DFT results

| Compound | Space group | Case | observed | Method | Remark | V/N [Å^3/atom] |
|---|---|---|---|---|---|---|
| TaHfC2 | P-4m2, no. 115 | +1% isotropic strain within the (100) plane | - | PBEsol | - | 15 |
| chalcopyrite AgAlSe2 | I-42d | - | volume 23.83 Å³/atom (diffraction) | PBE | - | 25 |
| RuAsP | Pmn2_1, no. 31 | - | - | PBEsol | - | 15 |
| PtIrSi4 | R-3m, no. 166 | 2 GPa | - | r2SCAN | - | 15 |
| Nb2CAs MAX phase | P63/mmc | +1.2% biaxial strain in the (0001) plane | - | r2SCAN | - | 15 |
| ordered Al0.5In0.5N | Pm, no. 6 | Pm ordering, 56% unlike pairs | - | PBEsol | doubtful: the cells may differ in a second way, such as a distortion that only some of them made, so their differences needn't come from the stated change | 11 |
| Ni3Pd3GeSi2 | P-6, no. 174 | 16 GPa | - | r2SCAN | - | 12 |
| Ni3CoGe2Si2 | Pm, no. 6 | +0.5% isotropic strain within the (001) plane | - | SevenNet-l3i5 (machine-learned potential) | - | 13 |
| zinc-blende GaP | F-43m | - | volume 20.24 Å³/atom (diffraction) | PBEsol | - | 20 |
| HfZr3O8 | P4/mmm | at 5 GPa | - | PET-OMAD-S (machine-learned potential) | - | 11 |
| W2CoFeO8 | P2, no. 3 | +3% isotropic strain within the (001) plane | - | PBE | - | 12 |
| TaMoAs3 | C2/m, no. 12 | uniaxial [100] strain of -1% | - | PBE | - | 18 |
| AlB3N4 | C2/m, no. 12 | -0.5% isotropic strain within the (001) plane | - | rVV10 | doubtful: the cell may not be fully relaxed | 9 |
| CoPd2PtSi4 | Pm, no. 6 | - | - | SevenNet-0 (machine-learned potential) | - | 14 |
| Ni4FeNd | P-6m2, no. 187 | uniaxial [0001] strain of -1.2% | - | MACE-MPA-0 (machine-learned potential) | - | 14 |
| M'-TaYO4 | - | -1.2% isotropic strain within the (001) plane | unstrained TaYO4 (P2/c): volume 12.21 Å³/atom (diffraction) | PET-OMat-S (machine-learned potential) | - | 12 |
| ordered GeS0.5Se0.25Te0.25 | Pm, no. 6 | - | - | LDA | - | 21 |
| GaIn6Sb7 | R3m, no. 160 | +0.8% isotropic strain within the (0001) plane | - | PET-OMAD-S (machine-learned potential) | - | 34 |
| wurtzite ZnTe | - | 2 GPa | ZnTe (P63mc) at ambient pressure: volume 27.59 Å³/atom (diffraction) | SCAN | - | 27 |
| Zn3Mg4O7 | R-3m, no. 166 | uniaxial [1-100] strain of +1.5% | - | rigid-ion Morse (force field) | - | 9 |
| Nb2W2S5Se3 | P3m1 | - | - | GFN1-xTB (tight binding) | - | 17 |
| Ni4GeSi3 | P21 | at 10 GPa | - | r2SCAN | - | 11 |
| ordered Hf0.2Zr0.8Se2 | I4/m, no. 87 | - | - | SevenNet-0 (machine-learned potential) | - | 24 |
| hcp Ru | P6_3/mmc, no. 194 | +3% isotropic strain within the (10-10) plane | unstrained Ru (P63/mmc): volume 13.55 Å³/atom (diffraction) | PET-OMAD-S (machine-learned potential) | - | 14 |
| Al4NiTi | Amm2, no. 38 | - | - | MEAM (force field) | - | 15 |
| Sn2Hg3Ag3 | Pmm2, no. 25 | - | - | PBEsol | - | 21 |
| ordered WSe0.5Te1.5 | P3m1, no. 156 | +1.2% isotropic strain within the (0001) plane | - | rVV10 | - | 26 |
| maldonite (BiAu2) | - | - | volume 20.87 Å³/atom (diffraction) | r2SCAN | - | 22 |
| Bi7Sb | R3m, no. 160 | uniaxial [0001] strain of +1% | - | r2SCAN | - | 36 |
| LiAg2MnO3 | P42/mnm | - | - | PBE+U | - | 14 |
| FeNiSSe | Pmm2 | - | - | rev-vdW-DF2 | - | 17 |
| tetragonal scheelite VBiO4 | - | initially C2/c | VBiO4 (Pbcn): volume 13.51 Å³/atom (diffraction) | PBE | - | 13 |